Computed values

BiPTe2S4 (space group P1), 8 GPa / PET-MAD-S 1.6 (machine-learned potential) / average volume per atom: 22 Å³ per atom
Mn13Co2 (space group C2/m), at 2.5 GPa / DFT-PBEsol (remark: doubtful) / cell length a: 10.39 Å / unit cell dimension b: 3.446 Å / c lattice constant: 8.840 Å / theoretical density: 8.905 g/cm^3 / mean NN distance: 2.406 Å / distance from cobalt to the closest atom in its first coordination shell: 2.412 Å
ordered Ge0.5Si0.5O2 (space group C222_1) / PET-OMat-S (machine-learned potential) / average volume per atom: 15 Å³ per atom
ordered LaP0.2Sb0.8 (space group I4/mmm), (001)-plane biaxial strain: +3.6% / hybrid DFT (HSE06) / computed energy gap: 0.0 eV
Cu2SiSe3 (space group P2_1/c), (001)-plane biaxial strain: +1.5% / DFT-PBEsol / harmonic mean of the directional hole effective masses: 1.179 m_0 / E_strained − E_unstrained: 2.328 meV/atom / mean in-plane stress σ_∥ (positive = tensile): 1.248 GPa
D03 Fe3Si, -4.5% axial strain in the [111] direction / MN15-L / electronic density of states near the Fermi level (within about 0.2 eV): 0.651 states/eV per atom / ⟨v_F⟩: 4.398 10⁵ m/s / spin polarisation near the Fermi level: -50.15 % / max. atomic spin moment m_s: 2.687 Bohr magnetons; vs experiment: unstrained Fe3Si (Fm-3m): ordered moment = 1.2 μB (for Fe)
marcasite-type NiAs2, ε_biax = +2.25% in the (001) plane, all other strains zero / DFT (r2SCAN) / electronic density of states near the Fermi level (within about 0.2 eV): 0.396 states/eV per atom / E_strained − E_unstrained: 13.46 meV/atom / mean in-plane stress σ_∥ (positive = tensile): 5.805 GPa
Co3CrSb4 (space group P-3m1), UUD spin structure / DFT (r2SCAN) / computed energy gap: 0.0 eV